First-principles data

Within PBE0@PBE, a neutral H vacancy (site 2 of 2) in LiH2N (space group C2) (32-atom cell) (remark: doubtful) is found to have a computed maximum gap around the Fermi energy of 3.441 eV.
InGaS₃ (space group R32) was studied in HSE06@PBE, where its computed band gap equals 1.33 eV. Experiment gives InGaS3 (P61) a band gap of 2.73 eV (imaging spectroscopic ellipsometry).